We ran DFT-r2SCAN on TaWC<sub>2</sub> (space group P4/mmm, No. 123) (+1.2% biaxial strain in the (001) plane) and found that its mean atomic volume is 11.0 Å^3/atom.
We ran DFT (LDA) on Y<sub>3</sub>ScP<sub>4</sub> (space group Pm-3m, No. 221) and found that its computed band gap is 0.00 eV.
When PdAu (space group R-3m, No. 166) (+3.6% biaxial strain in the (10-10) plane) is calculated with DFT-PBEsol, the strain along the (10-10) plane normal is -3.971 %.
We ran PET-MAD-S 1.6+D3(BJ) (machine-learned potential) on ordered WS<sub>0.75</sub>Se<sub>1.25</sub> (space group P3m1, No. 156) (-1% biaxial strain in the (0001) plane) and found that its mean atomic volume is 19.3 Å^3/atom.
We ran PET-OMat-S (machine-learned potential) on RuIrGeSi (space group P2<sub>1</sub>, No. 4) and found that its heat of formation is -0.39 eV/atom.
We ran DFT-PBEsol on monoclinic caustic soda (-1% biaxial strain in the (001) plane) and found that its mean atomic volume is 10.2 Å^3/atom. Experiment gives unstrained NaOH (P21/m) a volume of 10.98 Å³/atom (diffraction).
When rock salt indium(III) nitride (-1.5% biaxial strain in the (001) plane) is calculated with SevenNet-0 (machine-learned potential), the lowest ω<sub>opt</sub>(Γ) (< 0 if imaginary) is 158.1 cm^-1.
When beta-NaS (space group P63/mmc) (-1.5% biaxial strain in the (11-20) plane) is calculated with GW (G0W0 from PBEsol), the computed band gap is 2.86 eV.
When BaSr<sub>2</sub>Sn<sub>3</sub>O<sub>9</sub> (space group P4/mmm, No. 123) is calculated with MACE-MPA-0 (machine-learned potential), the mean atomic volume is 14.1 Å^3/atom.
When Mn2SSe (space group P3m1) is calculated with SCAN, the total magnetic moment per atom is 2.50 μ_B/atom.
We ran EDIP (force field) on 2H-carborundum (space group P6<sub>3</sub>mc, No. 186) (-0.75% biaxial strain in the (0001) plane) and found that its mean atomic volume is 10.3 Å^3/atom. As measured, unstrained SiC (P63mc) has a volume of 10.34 Å³/atom (diffraction).
We ran GFN1-xTB (tight binding) on ordered Hf<sub>0.25</sub>Zr<sub>0.75</sub>S<sub>2</sub> (space group I-42m, No. 121) (at 1.5 GPa) and found that its mean atomic volume is 20.6 Å^3/atom.
We ran DFT-r2SCAN on w-boron nitride (space group P6<sub>3</sub>mc, No. 186) (+2.4% biaxial strain in the (0001) plane) and found that its mean atomic volume is 6.2 Å^3/atom. In the lab, unstrained BN (F-43m) shows a volume of 5.91 Å³/atom (diffraction).
We ran PET-OMat-S (machine-learned potential) on ilmenite-type SnMnO<sub>3</sub> (at 2.5 GPa) and found that its mean atomic volume is 12.4 Å^3/atom. Experimentally, SnMnO3 (R-3) at ambient pressure has a volume of 12.02 Å³/atom (diffraction).
We ran DFT-PBEsol on ZrWN<sub>2</sub> (space group P-6m2, No. 187) and found that its density of states within about 0.2 eV of the Fermi energy is 0.161 states/eV per atom and its avg. Fermi velocity v<sub>F</sub> is 2.921 10⁵ m/s.
When Ge<sub>3</sub>Si<sub>2</sub>C<sub>3</sub> (space group Pm, No. 6) is calculated with DFT-PBEsol, the minimum first-shell distance around C is 1.548 angstrom and the maximum first-shell bond length around carbon is 2.039 angstrom.
When ordered Ge<sub>0.5</sub>Sn<sub>0.5</sub>O<sub>2</sub> (space group Cmmm, No. 65) is calculated with rigid-ion Morse (force field), the mean atomic volume is 10.6 Å^3/atom.
When tetragonal thorium diarsenide is calculated with DFT-PBEsol, the bulk modulus K is 101 GPa.
When MgCd<sub>2</sub>ZnTe<sub>4</sub> (space group Cm, No. 8) is calculated with DFT (LDA), the orientationally averaged effective hole mass (harmonic average) is 0.214 m_0.
We ran PET-MAD-S 1.6 (machine-learned potential) on Ru<sub>9</sub>Pt (space group P-6m2, No. 187) (-1% biaxial strain in the (10-10) plane) and found that its ΔE vs. the undeformed cell is 4.739 meV per atom and its average in-plane stress (tensile positive) is -5.630 GPa.
When Heusler MnCo<sub>2</sub>Sb (space group Fm-3m, No. 225) is calculated with DFT-PBE (remark: doubtful), the density of states within about 0.2 eV of the Fermi energy is 0.332 states/eV per atom and the degree of spin polarisation around E<sub>F</sub> is 39.79 %.
We ran MACE-MPA-0 (machine-learned potential) on Hg<sub>2</sub>ZnTe<sub>3</sub> (space group Imm2, No. 44) (-2.25% uniaxial strain along [100], other dimensions held) and found that its ΔE vs. the undeformed cell is 3.457 meV per atom and its σ (uniaxial, tension positive) is -1.448 GPa.
We ran DFT-PBE on TiTa<sub>2</sub>Si<sub>6</sub> (space group C222, No. 21) (-2% uniaxial strain along [010]) and found that its mean atomic volume is 14.3 Å^3/atom.
We ran r²SCAN+rVV10 on Ag<sub>6</sub>GeMoS<sub>8</sub> (space group Pm, No. 6) and found that its electron effective mass is 0.98 m_0.
When Cs<sub>2</sub>TaNbO<sub>6</sub> (space group Pmm2, No. 25) is calculated with DFT-PBE (remark: doubtful), the electron effective mass is 0.52 m_0.
We ran rigid-ion Morse (force field) on magnesium metasilicate (MgSiO<sub>3</sub>) (space group Cm, No. 8) (at 2.5 GPa) and found that its mean atomic volume is 9.9 Å^3/atom. When MgSiO3 (Pbca) at ambient pressure is measured, the volume is 10.39 Å³/atom (diffraction).
We ran PET-MAD-S 1.6 (machine-learned potential) on ordered Sn<sub>0.4</sub>Ge<sub>0.6</sub>Te (space group Cm, No. 8) (+0.8% biaxial strain in the (001) plane) and found that its ΔE vs. the undeformed cell is 0.891 meV per atom and its average in-plane stress (tensile positive) is 0.573 GPa.
We ran rev-vdW-DF2 on PbSnI6 (space group R3) (-2.4% uniaxial strain along [11-20], other dimensions held) (remark: doubtful) and found that its electron effective mass is 0.81 m_0.
When Si<sub>2</sub>O<sub>3</sub>H<sub>2</sub> (space group R-3, No. 148) (+2.4% uniaxial strain along [0001]) is calculated with r²SCAN+D3(BJ), the mean atomic volume is 12.1 Å^3/atom. Experiment gives unstrained Si2O3H2 (R-3) a volume of 12.80 Å³/atom (29 K, diffraction).
We ran DFT-r2SCAN on VTiCN (space group P4/mmm, No. 123) (remark: doubtful: it includes the strain energy of another functional's geometry) and found that its heat of formation is -1.16 eV/atom.
We ran DFT-r2SCAN on Fe<sub>3</sub>IrPt<sub>3</sub>Ni<sub>5</sub> (space group Pmmm, No. 47) and found that its computed band gap is 0.00 eV.
We ran MACE-MPA-0 (machine-learned potential) on CSiO<sub>4</sub> (space group P2<sub>1</sub>, No. 4) and found that its mean atomic volume is 11.1 Å^3/atom.